DFT results

Crystal & Symmetry & System & experimental value & Method & Remark & Result \\
\hline
C7GeSi6Sn2 & P3m1 & neutral Si monovacancy (site 1 of 6), vs. pure elements, 48 atoms/cell & - & GGA-PBE & doubtful: it includes the strain energy of another functional's geometry & defect formation enthalpy ΔHf 6.41 eV \\
zinc-blende magnesium telluride & - & - & band gap 3.6 eV & GGA-PBE & - & calculated band-gap energy 2.35 eV \\
Al4As3Sb & P-43m & Se dopant on a Sb site, sublattice concentration 1/4 & - & optB86b-vdW & doubtful: it includes the strain energy of another functional's geometry & energy of substitution -0.46 eV \\
Ge3Sn2Si3 & Cm & - & - & GGA-PBE & - & mean atomic volume 26.7 Å³/atom \\
wurtzite cadmium telluride (10-10) & - & 4.0 Å thick film & CdTe (P63mc): band gap 1.47 eV (film, UV-Vis absorption) & PBE+D3 & - & calculated band-gap energy 1.88 eV \\
AlGa & Aem2 & - & - & LDA (VWN) & doubtful & Fermi velocity averaged over the Fermi surface 6.893 10⁵ m/s \\
C3HfNbTi & P3m1 & neutral Nb on the Hf site, 24-site supercell & - & GGA-PBEsol & - & mean outward displacement of first-shell atoms from the defect site -0.030 Å; max. displacement of host atoms 0.034 Å \\
Pt2Mo-type MoNi2 & - & - & - & GGA-PBE & doubtful: it includes the strain energy of another functional's geometry & heat of formation -0.06 eV per atom \\
Si4TiV & P2/c & neutral Si monovacancy (next to 5 Si, 2 Ti and 3 V), vs. pure elements, 24 atoms/cell & - & DFT-LDA & - & defect formation enthalpy ΔHf 2.35 eV \\
baddeleyite-type hafnia (0 0 1) & - & 7.9 Å thick film & HfO2 (phase not stated): electron affinity 2.7 eV & HSE06@PBE & - & CBM depth below vacuum 2.34 eV \\
AlBaLaO4 & I4mm & neutral O monovacancy (site 1 of 3), vs. pure elements, 35 atoms/cell & - & MACE-MPA-0+D3(BJ) (machine-learned potential) & - & defect formation enthalpy ΔHf 6.00 eV \\
PbSb2O6-type calcium metaantimonate (11-20) & P-31m & 10.5 Å thick film & - & GGA-PBE & - & E_vac − E_VBM 7.07 eV \\
CdPbSeTe (11-20) & R3m & 8.5 Å thick film & - & HSEsol & - & E_vac − E_VBM 5.23 eV \\
Ag3Ti (1 1 1) & Pm-3m & 7.1 Å thick film & - & LDA (VWN) & - & DOS near EF (about ±0.2 eV) 1.402 states/eV per atom; electron spin polarization in an energy window around EF 52.28 %; maximum local spin moment 1.201 μB \\
LaNbO8Si2 & I-4m2 & - & - & MACE-MPA-0 (machine-learned potential) & - & VRH shear modulus G 54.73 GPa; Hill Young's modulus EH 147.6 GPa; elastic stiffness constant C11 268.4 GPa; elastic stiffness constant C12 46.74 GPa; elastic stiffness constant C13 122.9 GPa; elastic stiffness constant C33 417.0 GPa \\
nickel monosilicide (1 0 0) & Pmmn & 10.4 Å thick film & - & PET-OMat-S (machine-learned potential) & - & γ_surf 1.60 J/m^2 \\
Ni2SeTe & R3m & sheet, 1 layer & - & PBE+D3(BJ) & doubtful & WF 4.96 eV \\
NbSSe & P63mc & sheet, 3 layers & - & PBE+rVV10L & - & calculated band-gap energy 0.00 eV \\
nonacobalt octasulfide & I4/mmm & P dopant on a S site (4-fold site), sublattice concentration 1/16 & - & DFT-LDA & - & DOS near EF (about ±0.4 eV) 0.455 states/eV per atom \\
AlMo2N3 & R32 & - & - & GGA-PBEsol & - & D_calc 7.643 g/cm³; average nearest-neighbor distance 2.083 Å; a-axis length 4.907 Å; cell parameter along the c axis 16.31 Å; mean Al–neighbor distance (6 nearest neighbors) 2.071 Å \\
3R-molybdenum disulphide & R3m & atomically thin sheet, 1L & - & rev-vdW-DF2 & - & mh* (harmonic average over directions) 0.585 m_0 \\
Ag2Cl6Re & R-3 & neutral Ag monovacancy, 36-site supercell & - & r2SCAN+rVV10 & - & cell spin magnetic moment 11 μB; maximum local spin moment 2.285 μB \\
MoSi4W (1 0 0) & Cmmm & 9.0 Å thick film & - & DFT-LDA & - & WF 4.52 eV \\
tungsten trisulphide & Imma & neutral Li interstitial, S-rich limit, 32-atom supercell & - & PET-OMat-S (machine-learned potential) & - & defect formation enthalpy ΔHf -1.92 eV \\
TaW & - & slab cut parallel to the (100) plane, thickness ≈ 8 Å, Ti substituted for the outermost Ta & - & AM05 & - & DOS near EF (about ±0.2 eV) 1.272 states/eV per atom \\
Au2Bi2InSn (11-20) & R3m & 7.1 Å thick film & - & GGA-PBEsol & - & average nearest-neighbor distance 2.844 Å; slab thickness between the outermost nuclei 4.916 Å; shortest interatomic distance 2.736 Å \\
L10 AgPd & P4/mmm & - & - & WC+SOC & - & DOS near EF (about ±0.4 eV) 0.559 states/eV per atom \\
BaBiLi (11-20) & P-6m2 & 7.3 Å thick film & - & GGA-PBEsol & - & WF 3.21 eV \\
Li2F & P-3m1 & B substituting for F, 1 in 9 & - & SevenNet-0 (machine-learned potential) & - & energy of substitution 7.27 eV \\
theta-Al2Cu & I4/mcm & - & a = 6.052, c = 4.87 Å (tetragonal), density 4.36 g/cm³ (θ) & GGA-PBEsol & - & a-axis length 6.031 Å; cell parameter along the c axis 4.800 Å; D_calc 4.471 g/cm³; average nearest-neighbor distance 2.512 Å; shortest interatomic distance 2.400 Å \\
WSiC2 & P63mc & (11-20) surface, 4.6 Å film & - & GGA-PBEsol & - & calculated band-gap energy 0.00 eV \\
Lu & P63/mmc & (0001) surface, 10.7 Å film & - & r2SCAN+D3(BJ) & doubtful: it includes the strain energy of another functional's geometry & γ_surf 1.45 J/m^2 \\